Sc2YN3 in Cmcm by HSE06 => calculated energy band gap 0.95 eV
MoP in P-6m2, uniaxial strain ∥ [1-100]: +0.8% by HSE06 => calculated energy band gap 0.00 eV; vs experiment: unstrained MoP (P-6m2): band gap = 0 eV (a metal, no gap)
B4PAsSb2 in I-42m, -1.5% isotropic strain within the (001) plane by HSE06 => calculated energy band gap 1.19 eV
KInSe2 in P-3m1 by HSE06 => calculated energy band gap 2.03 eV; vs experiment: KInSe2 (C2/c): optical gap = 2.71 eV (at an unstated temperature, from a Tauc plot of absorption, on a film)
LiO in P-6m2, +3% [0001]/[11-20] shear strain by optB88-vdW => calculated energy band gap 1.98 eV; vs experiment: unstrained LiO (P63/mmc): optical gap = 3.0 eV (powder, 295 K, UV/Vis diffuse reflectance)
SbN9 in R-3, at 2 gigapascals by GW (G0W0@PBEsol) => calculated energy band gap 4.12 eV
InGaTe in P3m1, uniaxial strain ∥ [0001]: -2% by LDA => calculated energy band gap 0.00 eV
In2CdF4 in I4/mmm by rVV10 => calculated energy band gap 1.36 eV
Ga7P6Sb in R3m by r2SCAN => calculated energy band gap 0.24 eV
Sr2CdC3N6 in C2/m by HSE06 => calculated energy band gap 4.05 eV
enargite Cu3AsS4, +0.5% isotropic strain within the (100) plane by HSE06 (remark: doubtful: the result may owe much to the strain of another method's geometry) => calculated energy band gap 0.96 eV; vs experiment: unstrained Cu3AsS4 (Pmn21): band gap = 1.24 eV
Mg2CaI6 in C2/m by LDA => calculated energy band gap 3.21 eV
WAlSe4 in C2/m by r2SCAN0 (remark: doubtful) => calculated energy band gap 0.66 eV
La5YAu4Cd2 in I4mm, in the La5YAu4Zn2 lattice by r2SCAN => calculated energy band gap 0.00 eV
ordered Hg0.4Zn0.6S0.4Te0.6 in Imm2, uniaxial strain ∥ [100]: -1% by LDA => calculated energy band gap 0.00 eV
Zr4Cu3PdAl4 in P2/m by HSE06 => calculated energy band gap 0.00 eV